Simulation summary

[MACE-MPA-0 (machine-learned potential)] tetragonal Ta₂ZrVN₄ (P4mm) (remark: not the ground state): c44 = 70.20 GPa, Poisson's ratio (Hill) = 0.351, polycrystalline longitudinal elastic wave velocity vl = 6.375 km/s, transverse wave speed cT in a polycrystalline solid = 3.050 km/s, Debye temperature (elastic) = 462.0 K
[PBEsol+SOC] rhombohedral ZrMoTiTe₆ (R3): calculated E_gap = 0.00 eV
[r2SCAN] orthorhombic ordered MgS₀.₂Se₀.₈ (Immm): calculated E_gap = 2.50 eV
[r2SCAN] rhombohedral CGe₂Si₅ (R3m): electronic DOS in a window of about ±0.2 eV centered on the Fermi energy = 0.059 states/eV per atom
[DSH] InGaSTe (Pm), -2% biaxial strain in the (001) plane: calculated E_gap = 1.17 eV
[HSE06] orthorhombic BaRuIrGe₂ (F222): calculated E_gap = 0.00 eV
[HSE06] rhombohedral In₂O₃ (R-3), +2.25% [11-20]/[1-100] shear strain: calculated E_gap = 2.72 eV [measured: unstrained In2O3 (bixbyite, Ia-3): band gap 2.9 eV]
[PET-OMat-S (machine-learned potential)] HfZrN (P3m1): lowest zone-center optical phonon frequency (negative if imaginary) = 126.2 cm^-1
[PBEsol] tetragonal Pt₅Au (P4/mmm), -1.2% isotropic strain within the (001) plane: mean atomic volume = 15.3 Å3/atom
[PBEsol] tetragonal W₃As₄ (I4/mmm): mean atomic volume = 15.8 Å3/atom
[r2SCAN] monoclinic Hf₃N₄ (C2/m), -0.75% isotropic strain within the (001) plane: distance from N to its farthest first-shell neighbor = 2.334 angstrom, strain perpendicular to the (001) plane = 0.442 %
[WC] cubic ScPdCuZn (F-43m): electronic DOS in a window of about ±0.2 eV centered on the Fermi energy = 0.523 states/eV per atom, Fermi velocity averaged over the Fermi surface = 6.077 10⁵ m/s
[r2SCAN] cubic In₂MnZnF₆ (Fm-3m): length of lattice vector a = 8.346 angstrom, density = 5.300 g/cm3, mean NN distance = 2.237 angstrom
[PET-OMAD-S (machine-learned potential)] Li2GeSe2Te (Imm2) (remark: without LO-TO splitting): ω_max(Γ) = 376 cm^-1
[DD-r²SCANH] monoclinic In₄AlGaN₆ (Pm), under uniaxial strain of +2% in the [100] direction, other dimensions fixed: calculated minimum direct band gap = 1.306 eV
[r²SCAN+D3(BJ)] trigonal Sn₃SSe₅ (P3m1) (remark: without LO-TO splitting): ω_max(Γ) = 316 cm^-1
[PET-OMat-S (machine-learned potential)] cubic Cu₂Si (Fm-3m): incompressibility = 115 GPa
[optB86b-vdW] triclinic Po₃SeS₅ (P1) (remark: doubtful: it includes the strain energy of another functional's geometry): formation energy per atom = -0.09 eV atom⁻¹
[PBEsol] monoclinic BaBiO₃ (C2/m), -2% isotropic strain within the (001) plane: lowest zone-center optical phonon frequency (negative if imaginary) = 68.53 cm^-1
[optPBE-vdW] SiO2 (P21/c), -0.8% biaxial strain in the (001) plane: mean atomic volume = 14.0 Å3/atom [measured: unstrained SiO2 (P3221): volume 12.56 Å³/atom (diffraction)]
[HSE06+D3] monoclinic BiSBr (P2₁/m), -0.8% isotropic strain within the (100) plane: calculated minimum direct band gap = 2.646 eV, strain energy = 0.493 meV atom⁻¹, average of the two in-plane principal stresses (tension taken as positive) = -0.301 GPa [measured: BiSBr (Pnma): smallest direct gap 2.25 eV (nanostructure, optical absorption)]
[vdW-DF-C09] rhombohedral B₆C (R-3m): electronic DOS in a window of about ±0.4 eV centered on the Fermi energy = 0.163 states/eV per atom
[PET-OMat-S (machine-learned potential)] tetragonal Rh₂AuGe (P4/mmm): mean atomic volume = 15.3 Å3/atom
[HSE06] trigonal Sc₃MnPb₂ (P-3m1) (remark: doubtful: the cell and its end members may not have kept one structure): formation energy referenced to the P63/mmc phases of Sc₂Pb and Mn₂Pb = -83.87 meV atom⁻¹